PdNi3(110) surface [Pmmm], 4.1 Å thick film | PBEsol | magnetic moment 0.61 μB/atom
PdNi, (110)-oriented film, thickness ≈ 9 Å, indexed as {100} in the underlying cubic cell, Ru substituted for the outermost Pd | r2SCAN | magnetic moment 0.98 μB/atom
FeMo [Pm-3m] | LDA | magnetic moment 0.91 μB/atom
RuFe [Pm-3m] | PBE | magnetic moment 1.50 μB/atom
Ag2Cr3S6Te [P-62m] | PBEsol | magnetic moment 0.16 μB/atom
iron monoboride (FeB), (001)-oriented film, thickness t ≈ 7 Å | PBE | magnetic moment 0.72 μB/atom
YMn6Sn2Ge4 [P-6m2] | PBEsol | magnetic moment 0.92 μB/atom
CuZnO2, (110)-oriented film, approximately 8 Å in thickness, {110}-oriented in the parent tetragonal frame, lead in place of the outermost copper | optB88-vdW (remark: doubtful: the run may have ended in a false, metastable or unconverged electronic or spin state) | magnetic moment 0.00 μB/atom
Co2PtAl [Pmmm], (110) surface, 6.4 Å film | PBEsol | magnetic moment 0.75 μB/atom
HfCoSi [F-43m] | PBEsol | magnetic moment 0.26 μB/atom
Ge2CrMoTe6, atomically thin sheet | PBE | magnetic moment 0.60 μB/atom
nickel(II) oxide (NiO) [Fm-3m], (001) slab, 6.3 Å thick film | PBE (remark: not the ground state; doubtful) | magnetic moment 0.78 μB/atom
MnFe2Ni3(110) surface [Pmmm], 4.0 Å thick film | PBEsol | magnetic moment 1.94 μB/atom
TiMn2B6 [R-3m] | PBE | magnetic moment 0.41 μB/atom
CrB2, (11-20) film, about 7 Å thick, with Mo for the outermost Cr | PBEsol | magnetic moment 0.06 μB/atom
FeCoNi [P2/m] | PBE | magnetic moment 1.67 μB/atom [measured: Fe0.3333Co0.3333Ni0.3333 (alloy, Fm-3m): saturation moment per atom 1.7 μB (5 K, SQUID magnetometry)]
cobalt (Co), (001)-oriented film, thickness t ≈ 10 Å | r2SCAN | magnetic moment 1.85 μB/atom
L12 Fe3Pt [Pm-3m], (111) surface, 8.5 Å film | PBE | magnetic moment 2.16 μB/atom
AgCrSeTe [R3m] | PBEsol | magnetic moment 0.75 μB/atom
HfZr2VN4 [Cmmm] | PBEsol | magnetic moment 0.13 μB/atom
aluminum (Al), (0001)-oriented film, t ≈ 12 Å, outermost Al atoms replaced with Fe | PBE | magnetic moment 1.00 μB/atom
rutile VO2 [P42/mnm], (100) surface, 4.6 Å film | PBE | magnetic moment 0.33 μB/atom
L12 FeNi3 [Pm-3m] | PBE | magnetic moment 1.18 μB/atom [measured: saturation moment per atom 1.2 μB (Cu3Au type, ordered, approximate)]
iron (Fe), (001)-oriented film, t ≈ 13 Å, outermost Fe atoms replaced with Ta | PBEsol | magnetic moment 1.65 μB/atom
MgFe2O3, (001)-oriented film, thickness t ≈ 13 Å | PBE+D2 | magnetic moment 1.32 μB/atom
FeCo, (110) film, about 8 Å thick | PBE | magnetic moment 2.22 μB/atom
VMoCo4 [C2/m] | PBE+D2 | magnetic moment 0.52 μB/atom
Fe7Co [Im-3m] | PBE | magnetic moment 2.30 μB/atom
LaMnSi(100) surface [P4/nmm], 10.0 Å thick film | PBEsol | magnetic moment 0.57 μB/atom
Ni3PtPd2Au2 [Fmm2] | revPBE | magnetic moment 0.32 μB/atom
PdNi2(100) surface [Immm], 6.6 Å thick film | PBE | magnetic moment 0.59 μB/atom
HfVO4 [P21] | PBEsol+U | magnetic moment 0.17 μB/atom